Calculated properties

zinc indium sulfide Zn2In2S5 [R3m]
functional: r2SCAN+D4
cell length a: 3.868 Å
c: 45.514 Å
measured: a = 3.85, c = 46.27 Å (diffraction)

CePO4 [P21/c]
functional: vdW-DF3-opt2
cell length a: 6.470 Å
unit-cell parameter b: 7.025 Å
c: 8.213 Å
unit-cell angle β: 126.42 deg
measured: b = 7.025 Å (powder X-ray diffraction, on the paper's own axes)

rubidium tin bromide RbSn2Br5 [I4/mcm]
functional: LDA
cell length a: 8.090 Å
c: 14.168 Å
measured: a = 8.433, c = 14.735 Å (tetragonal, (NH4)Pb2Br5 type, 295 K, neutron powder diffraction)

Fe2(SeO3)3 [P63/m]
functional: optB88-vdW
cell length a: 7.876 Å
c: 7.404 Å
measured: a = 7.872, c = 7.326 Å (single crystal, single-crystal X-ray diffraction)

Pb3BiV3O12 [Cc]
functional: BLYP
cell length a: 11.187 Å
unit-cell parameter b: 15.838 Å
c: 9.666 Å
unit-cell angle β: 125.36 deg

ZrGeTe4 [Cmc21]
functional: PBE0
cell length a: 4.008 Å
unit-cell parameter b: 17.103 Å
c: 11.056 Å
measured: a = 3.986, b = 15.95, c = 11.021 Å (orthorhombic layered, single crystal XRD, on the paper's own axes)

cubic ScN
functional: r2SCAN+D3
cell length a: 4.480 Å
measured: a = 4.502 Å (rocksalt)

K2B4O7 [P-1]
functional: RPBE
cell length a: 6.667 Å
unit-cell parameter b: 10.002 Å
c: 10.693 Å
unit-cell parameter α: 88.97 deg
unit-cell angle β: 77.29 deg
interaxial angle gamma: 78.97 deg

cerium sulfide CeS [Fm-3m]
functional: r2SCAN+D4
cell length a: 5.789 Å
measured: a = 5.763 Å (NaCl type)

CrSb2 [Pnnm]
functional: revPBE
cell length a: 6.092 Å
unit-cell parameter b: 6.966 Å
c: 3.339 Å
measured: a = 6.028, b = 6.874, c = 3.272 Å (powder, on the paper's own axes)

spherocobaltite (CoCO3)
functional: r2SCAN0
cell length a: 4.637 Å
c: 14.842 Å
measured: a = 4.662, c = 14.955 Å (powder, X-ray diffraction)

CuAu-type NbIr
functional: AM05
cell length a: 2.835 Å
c: 3.850 Å
measured: a = 2.848, c = 3.863 Å (diffraction)

rhombohedral BiI3 [R-3]
functional: HSE06
cell length a: 7.749 Å
c: 22.922 Å
measured: a = 7.5, c = 20.68 Å (BiI3 type)

hexagonal GaN
functional: PBE
cell length a: 3.218 Å
c: 5.243 Å
measured: a = 3.19, c = 5.18 Å (hexagonal)

chromium arsenide CrAs [Pnma]
functional: rVV10
cell length a: 5.574 Å
unit-cell parameter b: 3.688 Å
c: 6.217 Å
measured: a = 5.652, b = 3.465, c = 6.209 Å (powder X-ray diffraction, on the paper's own axes)

Cd12Ge17B8O58 [P-4]
functional: vdW-DF3-opt2
cell length a: 15.015 Å
c: 4.727 Å
measured: a = 14.928, c = 4.697 Å (293 K, diffraction)

NaCeP2Se6 [P21/c]
functional: rVV10
cell length a: 12.250 Å
unit-cell parameter b: 7.724 Å
c: 11.823 Å
unit-cell angle β: 111.24 deg

wolframite-type MgWO4 [P2/c]
functional: HSE06
cell length a: 4.691 Å
unit-cell parameter b: 5.686 Å
c: 4.918 Å
unit-cell angle β: 90.69 deg
measured: a = 4.689, b = 5.675, c = 4.929 Å (on the paper's own axes)

fluorite-type LaH2
functional: optB86b-vdW
cell length a: 5.629 Å
measured: a = 5.667 Å (diffraction)

cesium cerium cadmium selenide CsCeCdSe3 [Cmcm]
functional: PBE
cell length a: 4.448 Å
unit-cell parameter b: 16.306 Å
c: 11.540 Å
measured: a = 4.388, b = 15.758, c = 11.424 Å (153 K, diffraction, on the paper's own axes)

chalcopyrite CuGaTe2 [I-42d]
functional: revPBE+D3
cell length a: 5.974 Å
c: 11.911 Å
measured: a = 5.994, c = 11.91 Å (chalcopyrite)

Sr2CdGe2OS6 [P-421m]
functional: revPBE+D3
cell length a: 9.587 Å
c: 6.167 Å
measured: a = 9.608 Å (single crystal, 296 K, single-crystal X-ray diffraction)

Cu2ZnSiS4 [Pmn21]
functional: LAK
cell length a: 7.407 Å
unit-cell parameter b: 6.530 Å
c: 6.199 Å
measured: a = 7.437, b = 6.4, c = 6.139 Å (single crystal, 296 K, single-crystal X-ray diffraction, on the paper's own axes)

chalcostibite CuSbS2 [Pnma]
functional: BEEF-vdW
cell length a: 6.190 Å
unit-cell parameter b: 3.863 Å
c: 14.859 Å
measured: a = 6.021, b = 3.802, c = 14.501 Å (orthorhombic chalcostibite, powder XRD, on the paper's own axes)

2-MnP4 [P-1]
functional: AM05
cell length a: 5.048 Å
unit-cell parameter b: 5.761 Å
c: 5.799 Å
unit-cell parameter α: 107.42 deg
unit-cell angle β: 115.87 deg
interaxial angle gamma: 93.90 deg
measured: a = 5.861, b = 5.104, c = 5.836 Å (diffraction, on the paper's own axes)

La-V-Al compound LaV2Al20 [Fd-3m]
functional: PBE0
cell length a: 14.492 Å
measured: a = 14.622 Å (diffraction)

RhGe [Pnma]
functional: vdW-DF-cx
cell length a: 5.671 Å
unit-cell parameter b: 3.268 Å
c: 6.440 Å
measured: a = 5.7, b = 3.25, c = 6.48 Å (diffraction, on the paper's own axes)

Nd3Te4 [I-43d]
functional: RPBE
cell length a: 9.647 Å
measured: a = 9.43 Å (diffraction)

MAX-phase V2GeC
functional: r2SCAN+D4
cell length a: 2.992 Å
c: 12.004 Å
measured: a = 3.001, c = 12.25 Å (Cr2AlC type)

pyrite FeS2 [Pa-3]
functional: LDA
cell length a: 5.284 Å
measured: a = 5.42 Å (C2 (pyrite type), diffraction)

zinc-blende ZnSe [F-43m]
functional: HSE06+D3
cell length a: 5.622 Å
measured: a = 5.667 Å (zinc blende, 300 K)

AgAsSe2 [R-3m]
functional: SCAN
cell length a: 3.885 Å
c: 19.506 Å
measured: a = 3.915, c = 20.376 Å (diffraction)